Crystal & Symmetry & System & Functional & Remark & Result & expt. \\
\hline
HfN & P63/mmc & -2.25% uniaxial strain along [0001], other dimensions held & HISS & doubtful & mean Fermi velocity 8.856 10⁵ m/s & - \\
ZnRhTe & F-43m & - & r²SCAN & - & mean Fermi velocity 6.572 10⁵ m/s & - \\
VAu & P4/mmm & +1.5% axial strain in the [001] direction & r²SCAN & - & mean Fermi velocity 3.553 10⁵ m/s; energy relative to the unstrained cell 0.683 meV/atom & - \\
TaW2Cu & Fm-3m & - & WC & - & mean Fermi velocity 2.466 10⁵ m/s & - \\
Hf2InN & R-3m & - & HSE & doubtful & mean Fermi velocity 5.656 10⁵ m/s & - \\
VTe2 & R3m & - & LDA & - & mean Fermi velocity 2.129 10⁵ m/s & - \\
L12 VPd3 & - & -1% equibiaxial strain in (001) & WC & doubtful & mean Fermi velocity 2.102 10⁵ m/s & - \\
SiPd2 & I4/mmm & - & SCAN & doubtful & mean Fermi velocity 8.277 10⁵ m/s & - \\
Hf2FeIn & P4/mmm & - & LDA & doubtful & mean Fermi velocity 2.247 10⁵ m/s & - \\
γ′-TiNi3 & - & - & BEEF-vdW & - & mean Fermi velocity 1.617 10⁵ m/s; energy relative to the P63/mmc structure 17.16 meV/atom & - \\
Bi2PS & R-3m & - & LDA & - & mean Fermi velocity 8.666 10⁵ m/s & - \\
LaGe & P6_3/mmc & starting prototype: wurtzite & BEEF-vdW & doubtful & mean Fermi velocity 2.580 10⁵ m/s & - \\
L12 VPt3 & - & +2% equibiaxial strain in (001) & GGA-PBEsol & doubtful & mean Fermi velocity 2.449 10⁵ m/s & - \\
HoInSe2 & R-3m & - & GGA-PBEsol & - & mean Fermi velocity 0.534 10⁵ m/s; spin polarisation near the Fermi level -88.70 %; largest spin moment on one atom 3.700 μB & - \\
Rh & Im-3m & - & r2SCAN-L & - & mean Fermi velocity 3.741 10⁵ m/s; spin polarisation near the Fermi level -38.22 % & - \\
CuZn & Pmmn & - & vdW-DF-cx & doubtful & mean Fermi velocity 11.44 10⁵ m/s & - \\
anti-CdI2-type Ta2C & - & (11-20) in-plane biaxial strain of +3%, no out-of-plane cell relaxation & vdW-DF-C09 & doubtful & mean Fermi velocity 3.751 10⁵ m/s & - \\
HfZr2In & P4/mmm & - & GGA-PBEsol & doubtful & mean Fermi velocity 3.125 10⁵ m/s & - \\
B19 WIr & - & +2.4% axial strain in the [001] direction & r²SCAN & doubtful & mean Fermi velocity 5.336 10⁵ m/s & - \\
L10 TiRh & - & +3% axial strain in the [001] direction & TM & - & mean Fermi velocity 3.596 10⁵ m/s; energy relative to the unstrained cell 6.242 meV/atom; uniaxial stress, positive in tension 5.105 GPa & - \\
BaZrPI & R3m & - & sX-LDA & - & mean Fermi velocity 1.934 10⁵ m/s & - \\
B2 PbSe & - & P = 2 GPa & LDA & - & mean Fermi velocity 5.980 10⁵ m/s & - \\
hcp Ta & - & - & rMS-RPBEl & doubtful & mean Fermi velocity 4.651 10⁵ m/s & - \\
Nb2MoRu & P4/mmm & - & SCAN+rVV10 & doubtful & mean Fermi velocity 4.309 10⁵ m/s & - \\
TaMo & Fd-3m & - & r²SCAN & doubtful & mean Fermi velocity 6.796 10⁵ m/s & - \\
LaBi & P4/mmm & P = 3 GPa & TM & doubtful & mean Fermi velocity 3.693 10⁵ m/s & - \\
CoNi3 & P-6m2 & +1.5% equibiaxial strain in (0001) & LDA & - & mean Fermi velocity 2.392 10⁵ m/s; spin polarisation near the Fermi level -76.24 %; largest spin moment on one atom 1.650 μB; energy relative to the unstrained cell 7.143 meV/atom; mean in-plane stress, positive in tension 6.982 GPa & unstrained CoNi3 (alloy, Fm-3m): ordered moment = 1.9 μB (for Co, neutron diffuse scattering) \\
NiAs-type TiS & - & P = 3 GPa & r²SCAN & - & mean Fermi velocity 2.730 10⁵ m/s & - \\
TiSi & P4/mmm & - & r²SCAN & doubtful & mean Fermi velocity 5.044 10⁵ m/s & - \\
HfCo2Sn & Fm-3m & on the lattice of TiCo2Sn & GGA-PBEsol & - & mean Fermi velocity 2.389 10⁵ m/s; spin polarisation near the Fermi level -22.03 %; largest spin moment on one atom 0.921 μB & - \\
AuCu3 & Pmm2 & - & GGA-PBEsol & doubtful & mean Fermi velocity 8.586 10⁵ m/s & - \\
ThS & Fm-3m & - & LDA & doubtful & mean Fermi velocity 5.528 10⁵ m/s & - \\